At the LC-ωPBE level, monoclinic Ru$_{2}$SbAsS$_{2}$ [P2$_{1}$] (remark: doubtful: it includes the strain energy of another functional's geometry) shows an energy of mixing from RuAsS and RuSbS in the P21 structure of 15.44 meV/atom.
According to vdW-DF, a (001) slab of monoclinic BaCuBSe$_{3}$ [C2/m] (14.1 Å thick film) has an electron affinity of 3.17 eV.
According to PET-MAD-S 1.6 (machine-learned potential), orthorhombic InGaBSb$_{3}$ [Imm2] has a volume of 26.7 Å³ per atom.
At the DFT-PBEsol level, a Cr substitutional on Mo (14-fold site) in monoclinic Mo$_{5}$Al$_{3}$ [C2/c] (1 out of 20) shows a lattice constant a of 11.01 Å, a lattice constant b of 9.851 Å, a lattice constant c of 4.915 Å, a mean distance from the doped site to its 14 nearest neighbours of 2.800 Å and a change in volume per atom of -0.907 %.
At the hybrid DFT (HSE06) level, In4SeS [Pm] shows a density of states within about 0.4 eV of the Fermi level of 0.197 states/eV per atom and an energy of mixing from In2Se and In2S in the Cmcm structure of 5.219 meV/atom.
According to DFT (r2SCAN), a (101) thin film of TaAs$_{2}$ (thickness ≈ 10 Å, Ge substituted for the outermost As) has a density of states within about 0.2 eV of the Fermi level of 0.349 states/eV per atom.
At the DFT (LDA) level, a (110) thin film of SrCaSn (thickness ≈ 11 Å, Mg substituted for the outermost Ca) shows an ionization energy of 3.57 eV.
According to DFT-PBEsol, a neutral Ni-on-In antisite in cubic LiZrNiIn [F$\bar{4}$3m] (32-atom supercell, elemental reference states) (remark: doubtful) has a formation energy of 2.63 eV.
According to PET-OMat-S (machine-learned potential), Ni substituting for Co (next to 6 Co) in TiTa3Co7Cu [P3m1] (1 in 21) has a substitution energy of 0.06 eV.
According to DFT-PBEsol, an AlBaPdSi2(100) slab [No. 119] (8.6 Å thick film) has a surface energy of 1.01 J/m².
According to hybrid DFT (HSE06), orthorhombic Sc$_{2}$Co$_{7}$NiAl$_{2}$ [Cmm2] (near configuration) (remark: doubtful: it includes the strain energy of another functional's geometry) has an interaction energy of the pair (negative for attraction) of 0.198 eV.
At the r²SCAN+rVV10 level, tetragonal Cs$_{2}$I$_{3}$BrF$_{2}$ [I4mm] shows a hole mass (harmonic mean over directions) of 1.341 m_e and an energy of mixing from CsI2F and CsBr2F in the P4/mmm structure of -22.43 meV/atom.
According to SevenNet-0 (machine-learned potential), MgMn2Zn3Se6 [P-62m] has a volume of 23.3 Å³ per atom.
According to hybrid DFT (HSE06), rhombohedral HgSrO$_{2}$ [R$\bar{3}$m] has a calculated band gap of 4.02 eV.
According to PBEsol+DMFT, Ti4IrAg [P4/mmm] has a largest lasting moment of a d shell in the paramagnet of 0.078 μB, a largest instantaneous moment of a d shell of 1.678 μB and a mass enhancement of the quasiparticles of 1.139.
At the DFT-PBEsol level, a neutral Al-on-Mn antisite (next to 6 Mn) in trigonal Hf$_{3}$Mn$_{8}$Al [P3m1] (calculated in a cell of 36 atoms) shows a mean outward shift of the defect site's first shell of neighbours of 0.059 Å and a largest shift of a host atom of 0.060 Å.
According to DFT (r2SCAN), a Mg substitutional on Ag in trigonal LaAgCdP$_{2}$ [P3m1] (1 out of 9) has a lattice constant a of 4.298 Å, a lattice constant c of 7.053 Å, a mean distance from the doped site to its 7 nearest neighbours of 2.820 Å and a change in volume per atom of 0.132 %.
According to EAM (force field), CoNi4Pd [P4/mmm] has a volume of 11.7 Å³ per atom.
At the PET-OMat-S (machine-learned potential) level, a (110) slab of monoclinic BaCa$_{4}$Te$_{5}$ [C2/m] (8.6 Å thick film) shows a surface energy of 0.58 J/m².
According to DFT-PBEsol, a Si substitutional on Al (site 1 of 3) in trigonal Ga$_{3}$Al$_{3}$P$_{5}$Sb [P3m1] (1 out of 9) has a substitution energy of 1.65 eV.
At the HISS level, cubic Be$_{7}$FeCu$_{8}$ [Fd$\bar{3}$m] (large pair separation) (remark: doubtful: it includes the strain energy of another functional's geometry) shows an interaction energy of the pair (negative for attraction) of 0.180 eV.
At the r²SCAN+D3(BJ) level, In substituting for Mo (next to 6 S) in TiMoS3Te [P3m1] (1 in 6) shows a density of states within about 0.4 eV of the Fermi level of 0.467 states/eV per atom.
According to revTPSS, orthorhombic MgSeO$_{3}$ [Pnma] has a calculated widest gap near the Fermi level of 4.249 eV and a calculated gap between filled and empty levels of 4.249 eV.
At the PET-OMat-S (machine-learned potential) level, monoclinic Co$_{2}$Zr$_{3}$Ge$_{4}$ [C2/m] shows a volume of 16.6 Å³ per atom.
At the hybrid DFT (HSE06) level, a Te substitutional on P in monoclinic Zn$_{2}$Si$_{2}$PAs$_{3}$ [C2] (1 out of 4) shows a substitution energy of 1.77 eV.
At the DFT-PBEsol level, a (100) slab of monoclinic Fe$_{2}$Zr$_{2}$CSi$_{2}$ [C2/m] (4.0 Å thick film) shows a work function of 4.13 eV.
At the DFT (r2SCAN) level, KGdS2 [R-3m] shows a volume of 26.5 Å³ per atom. Experiment gives KGdS2 (R-3m) a volume of 26.20 Å³/atom (303 K, diffraction).
According to DFT (r2SCAN), the (100) surface of ScZr2In3 [Cmmm] (13.2 Å film) has a calculated band gap of 0.00 eV.
At the DFT (r2SCAN) level, the neutral In vacancy (site 2 of 3) in monoclinic In$_{3}$Al$_{4}$P$_{6}$As [Cm] (42-atom supercell, elemental reference states) shows a formation energy of 4.60 eV.
According to DFT-PBEsol, a Nb substitutional on Ta in cubic TaCoNiAl [F$\bar{4}$3m] (1 out of 8) has a lattice constant a of 5.902 Å, a mean distance from the doped site to its 8 nearest neighbours of 2.563 Å and a change in volume per atom of 0.200 %.
At the DFT-PBEsol level, orthorhombic Tl$_{2}$VCl$_{3}$F$_{3}$ [Fmm2] shows a volume of 22.0 Å³ per atom.
At the WC level, an Ag substitutional on Pt in MnP-type PtSi (1 out of 16) (remark: doubtful: it includes the strain energy of another functional's geometry) shows a substitution energy of 2.16 eV.